First-principles data

r2SCAN+rVV10 with the gap of HSE06, with independent particles gives tetragonal Ba2HfS4 [I4/mmm] a largest principal value of the long-wavelength refractive index n_∞ of 2.48 and a WDD single-effective-oscillator energy E_o of 5.0 eV. r2SCAN+rVV10 gives Mg3CdSe4 [Pmn21] a B_0 of 51 GPa. DFT-r2SCAN predicts that hexagonal Mn3Fe2Si3 [P63/mcm] has a fully quasi-harmonic mean linear thermal expansivity at room temperature computed with r2SCAN of 11.3 ppm/K and a degree of cancellation of the positive thermal expansivity contribution by negative-γ phonon modes at room temperature (r2SCAN meta-GGA) of 0.00 %. DFT-r2SCAN gives orthorhombic AgMg2GaS4 [Pmn21] a B_0 of 63 GPa. DFT-r2SCAN predicts that tetragonal Ag2MgGeTe4 [I-42m] has an enthalpy of formation of -0.32 eV atom⁻¹. DFT-r2SCAN predicts that orthorhombic Hg2ZnS3 [Cmc21] has a κ_lat along the a axis at room temperature from the phonon Boltzmann equation in r2SCAN of 0.66 W m-1 K-1, a lattice thermal conductivity along the b axis at room temperature (BTE, r2SCAN) of 0.70 W m-1 K-1, a lattice thermal conductivity along [001] at room temperature obtained by solving the BTE with r2SCAN force constants of 0.99 W m-1 K-1, a phonon mean free path at which the normalized cumulative κ_L reaches 0.5 (BTE with r2SCAN, T = 300 K) of 31.5 nm, a mean κ_lat at room temperature with no phonon–isotope scattering (r2SCAN phonon BTE) of 0.79 W m-1 K-1 and a four-phonon scattering fraction for heat-carrying modes at room temperature from the Boltzmann transport equation with r2SCAN of 33.0 %. DFT-r2SCAN predicts that trigonal Ti6ON2 [P-31m] has a ρ(300 K) for 8 nm × 8 nm wire (r2SCAN, SOC-corrected where applicable) of 45.3 μΩ-cm, a Drude relaxation time at room temperature (r2SCAN, with any spin-orbit correction) of 10.5 fs, a ρ_ph(77 K) from Ziman's formula (r2SCAN, with any SOC correction) of 3.39 μΩ-cm, an ω_p (r2SCAN + SOC correction, if any) of 3.05 eV, a r2SCAN phonon-limited temperature coefficient of resistivity α at room temperature with any correction for spin-orbit coupling of 0.438 % per K and a r2SCAN electrical resistivity anisotropy ratio (max/min, including any SOC correction) of 1.78. DFT-HSE06 gives tetragonal Ag2BeGeO4 [I-4] a computed smallest direct band-gap energy E_g,dir of 2.50 eV. r2SCANh gives byströmite (MgSb2O6) a computed electronic band gap of 3.16 eV. Experimentally, it has an optical gap of 4.3 eV (powder, optical). DFT-HSE06 predicts that rhombohedral Sr3Mo2O9 [R-3c] has a computed electronic band gap of 4.18 eV. DFT-r2SCAN predicts that Zn(N3)2 [C2] has an enthalpy of formation of 0.40 eV atom⁻¹. As measured, Zn(N3)2 (phase not stated) has a formation enthalpy of 52 kcal/mol (298.15 K). rev-vdW-DF2 gives orthorhombic NaHgF3 [Pnma] a V/N of 15.2 Å^3/atom. DFT-PBEsol predicts that tetragonal ScV2Al4 [I4/mmm] has a B_0 of 124 GPa. r2SCAN's bands fitted to HSE06's (with spin-orbit coupling) predicts that antifluorite Mg2Si (temperature: 900, bands: hse06, doping: 19) has a HSE06+SOC band gap of the bands used (negative for band overlap) of 0.55 eV. DFT-r2SCAN predicts that a (100) slab of cubic YPo [Fm-3m] has a γ_surf of 0.12 J m⁻². DFT-r2SCAN gives orthorhombic Ba2In2O5 an enthalpy of formation of -2.32 eV atom⁻¹. DFT-r2SCAN predicts that a (001) slab of monoclinic CrTi3Te6 [C2/m] has a WF of 4.06 eV. r2SCAN+rVV10, from the optical spectrum predicts that MnFeAl [P4/nmm] has a free-carrier plasma energy of 3.80 eV. Boltzmann equation in r2SCAN predicts that skutterudite Sn3Ir2S3 [R-3] has an off-diagonal fraction κ_OD/κ_L at room temperature (BTE, r2SCAN) of 2.00 %, an anisotropy factor κ_lat(max)/κ_lat(min) at room temperature from the BTE with the r2SCAN meta-GGA of 1.17, a lattice thermal conductivity along the least conductive direction at room temperature (BTE, r2SCAN) of 9.34 W m-1 K-1, a mean relative spectral width of the phonon modes at room temperature from Boltzmann transport theory at the r²SCAN level of 0.60 % and a κ_l,avg (300 K, phonon BTE, r2SCAN) of 9.88 W m-1 K-1. r2SCAN+rVV10 gives fcc Pr (remark: 4f moments left out) a total magnetic moment per atom of 0.00 μB per atom. r2SCAN+U gives triclinic Cu3(AsO4)2 [P-1] an enthalpy of formation of -1.18 eV atom⁻¹. Experimentally, Cu3(AsO4)2 (P21/c) has a formation enthalpy of -1522.6 kJ/mol (298 K). DFT-r2SCAN gives ilmenite-type MgGeO3 [R-3] (non-spin-polarized) a B_0 of 190 GPa. As measured, MgGeO3 (ilmenite, R-3) has a bulk modulus of 195 GPa. r2SCAN+rVV10 gives Ca4SiAs [I4mm] a V/N of 27.3 Å^3/atom. DFT-r2SCAN gives cubic FeGa4 [Im-3m] a theoretical density of 6.53 g/cm^3, a decomposition energy ΔE_d (compound minus competing phases) of 5 meV per atom, a cohesive energy of the solid of 3.28 eV atom⁻¹ and a DOS(E_F) of 0.29 per eV per atom.